Calculated properties

WS3 (tungsten(VI) sulfide) (space group Pm-3m) by TPSS => elastic constant C44 23.40 GPa
Ti4Fe2CN (space group P-3m1) by SevenNet-0 (machine-learned potential) => elastic constant C44 65.39 GPa
SrMgCuBi2 (space group P3m1) by MACE-MPA-0 (machine-learned potential) => elastic constant C44 3.93 GPa, Poisson's ratio (Hill average) 0.425, longitudinal speed of sound in a polycrystal 2.699 km/s, transverse speed of sound in a polycrystal 0.973 km/s, elastic Debye temperature 105.8 K
L12 ScGa3 (space group Pm-3m) by vdW-DF-cx => elastic constant C44 41.38 GPa, Poisson's ratio (Hill average) 0.278, longitudinal speed of sound in a polycrystal 4.725 km/s, transverse speed of sound in a polycrystal 2.620 km/s, elastic Debye temperature 337.6 K
Al3P2As (space group P3m1) by GFN1-xTB (tight binding) => elastic constant C44 29.86 GPa
PbSi4C5 (space group R3m) by PET-OMat-S (machine-learned potential) => elastic constant C44 107.5 GPa
InGa4AlN6 (space group P3m1) by GFN1-xTB (tight binding) => elastic constant C44 37.83 GPa
Cd4Se3Te (space group P3m1) by PBEsol => elastic constant C44 12.13 GPa, Poisson's ratio (Hill average) 0.368, longitudinal speed of sound in a polycrystal 3.425 km/s, transverse speed of sound in a polycrystal 1.563 km/s, elastic Debye temperature 169.6 K
In2GaAl2N5 (space group R3m) by PET-OMat-S (machine-learned potential) => elastic constant C44 71.45 GPa, Poisson's ratio (Hill average) 0.264, Vickers hardness (empirical estimate) 12.69 GPa, longitudinal speed of sound in a polycrystal 6.952 km/s, transverse speed of sound in a polycrystal 3.934 km/s, elastic Debye temperature 554.7 K
In5Au2Sb7 (space group R3m) by MACE-MPA-0 (machine-learned potential) => elastic constant C44 3.08 GPa, Poisson's ratio (Hill average) 0.405
HfSiSe (hafnium silicon selenide) (space group P4/nmm) by PET-MAD-S 1.6+D3(BJ) (machine-learned potential) => elastic constant C44 92.57 GPa, Poisson's ratio (Hill average) 0.208, longitudinal speed of sound in a polycrystal 4.768 km/s, transverse speed of sound in a polycrystal 2.895 km/s, elastic Debye temperature 363.4 K
In5ScN6 (space group P31m), on the lattice of In5AlN6 by PET-OMat-S (machine-learned potential) => elastic constant C44 49.09 GPa, Poisson's ratio (Hill average) 0.349, longitudinal speed of sound in a polycrystal 5.840 km/s, transverse speed of sound in a polycrystal 2.815 km/s, elastic Debye temperature 381.8 K
fluorite-type PtSn2 (space group Fm-3m) by r²SCAN => elastic constant C44 24.77 GPa, Poisson's ratio (Hill average) 0.380, longitudinal speed of sound in a polycrystal 3.688 km/s, transverse speed of sound in a polycrystal 1.623 km/s, elastic Debye temperature 192.8 K
Ba3P (space group P63/mcm) by MACE-MPA-0 (machine-learned potential) => elastic constant C44 1.31 GPa, Poisson's ratio (Hill average) 0.301
ZrSiSe (space group P4/nmm) by r²SCAN => elastic constant C44 76.24 GPa, Poisson's ratio (Hill average) 0.197, longitudinal speed of sound in a polycrystal 5.178 km/s, transverse speed of sound in a polycrystal 3.181 km/s, elastic Debye temperature 392.5 K
GaIn2AsSb2 (space group P3m1) by MACE-MPA-0 (machine-learned potential) => elastic constant C44 18.04 GPa
Cd2Zn2SeSTe2 (space group P3m1) by Stillinger-Weber (force field) => elastic constant C44 26.64 GPa
Au (space group Fm-3m) by revTPSS => elastic constant C44 45.77 GPa, Poisson's ratio (Hill average) 0.420, longitudinal speed of sound in a polycrystal 3.376 km/s, transverse speed of sound in a polycrystal 1.252 km/s, elastic Debye temperature 164.6 K; vs lab value: C44 42 GPa (fcc, 298 K), Poisson's ratio 0.44 (293 K), longitudinal speed of sound 3.24 km/s (approximate), transverse speed of sound 1200 m/s (293 K, hard-drawn), Debye temperature 165 K (low-temperature value)
wurtzite InN (space group P63mc) by rSCAN => elastic constant C44 54.92 GPa, Poisson's ratio (Hill average) 0.316, Vickers hardness (empirical estimate) 9.073 GPa, longitudinal speed of sound in a polycrystal 5.703 km/s, transverse speed of sound in a polycrystal 2.959 km/s, elastic Debye temperature 394.7 K; vs lab value: Vickers hardness 11.2 GPa, Debye temperature 660 K (298 K); InN (P63mc): C44 55 GPa (film, grazing-incidence inelastic x-ray scattering)
Al2NP (space group R3m) by PET-OMAD-S (machine-learned potential) => elastic constant C44 51.76 GPa, Poisson's ratio (Hill average) 0.284, Vickers hardness (empirical estimate) 8.726 GPa, longitudinal speed of sound in a polycrystal 8.348 km/s, transverse speed of sound in a polycrystal 4.585 km/s, elastic Debye temperature 617.8 K
NbMo (space group Pm-3m) by PBEsol => elastic constant C44 66.97 GPa, Poisson's ratio (Hill average) 0.332, longitudinal speed of sound in a polycrystal 6.041 km/s, transverse speed of sound in a polycrystal 3.030 km/s, elastic Debye temperature 399.4 K, Drude plasma energy (mean over directions) 8.218 eV; vs lab value: Nb0.5Mo0.5 (alloy, bcc, Im-3m): Debye temperature 380 K (calorimetric)
In3GaAs2Bi2 (space group P-4m2) by MACE-MPA-0+D3(BJ) (machine-learned potential) => elastic constant C44 23.39 GPa, Poisson's ratio (Hill average) 0.359, longitudinal speed of sound in a polycrystal 3.314 km/s, transverse speed of sound in a polycrystal 1.554 km/s, elastic Debye temperature 164.6 K
Ga2AlP3 (space group I-4m2) by GFN1-xTB (tight binding) => elastic constant C44 47.14 GPa, Poisson's ratio (Hill average) 0.274, Vickers hardness (empirical estimate) 5.590 GPa, longitudinal speed of sound in a polycrystal 6.052 km/s, transverse speed of sound in a polycrystal 3.377 km/s, elastic Debye temperature 398.8 K
InAlO3 (space group R32) by MACE-MPA-0+D3(BJ) (machine-learned potential) => elastic constant C44 84.21 GPa, Poisson's ratio (Hill average) 0.300, longitudinal speed of sound in a polycrystal 7.283 km/s, transverse speed of sound in a polycrystal 3.892 km/s, elastic Debye temperature 588.3 K
In2PAs (space group P3m1) by PBE => elastic constant C44 22.75 GPa, Poisson's ratio (Hill average) 0.282, Vickers hardness (empirical estimate) 4.096 GPa, longitudinal speed of sound in a polycrystal 4.256 km/s, transverse speed of sound in a polycrystal 2.346 km/s, elastic Debye temperature 255.5 K
BiRuO3 (space group R3c) by SevenNet-l3i5 (machine-learned potential) => elastic constant C44 54.88 GPa
ZnSnO3 (zinc tin trioxide) (space group R32) by rigid-ion Morse (force field) => elastic constant C44 74.62 GPa, Poisson's ratio (Hill average) 0.296, longitudinal speed of sound in a polycrystal 6.143 km/s, transverse speed of sound in a polycrystal 3.308 km/s, elastic Debye temperature 492.3 K
CoCu3 (space group I4/mmm) by EAM (force field) => elastic constant C44 86.65 GPa, Poisson's ratio (Hill average) 0.311, longitudinal speed of sound in a polycrystal 4.769 km/s, transverse speed of sound in a polycrystal 2.499 km/s, elastic Debye temperature 367.2 K
InGa3Se2S2 (space group P3m1) by MACE-MPA-0+D3(BJ) (machine-learned potential) => elastic constant C44 14.36 GPa
fluorite-type platinum dialuminide, same cell size and shape as PtGa2 by r²SCAN => elastic constant C44 50.14 GPa, Poisson's ratio (Hill average) 0.350, longitudinal speed of sound in a polycrystal 4.920 km/s, transverse speed of sound in a polycrystal 2.362 km/s, elastic Debye temperature 305.1 K
Ag2TiMoO6 (space group P4/mmm) by PBE => elastic constant C44 56.17 GPa, Poisson's ratio (Hill average) 0.313, longitudinal speed of sound in a polycrystal 6.645 km/s, transverse speed of sound in a polycrystal 3.470 km/s, elastic Debye temperature 505.1 K
BaHfO2 (space group R3m) by SevenNet-0 (machine-learned potential) => elastic constant C44 23.40 GPa, Poisson's ratio (Hill average) 0.377, longitudinal speed of sound in a polycrystal 3.898 km/s, transverse speed of sound in a polycrystal 1.732 km/s, elastic Debye temperature 212.6 K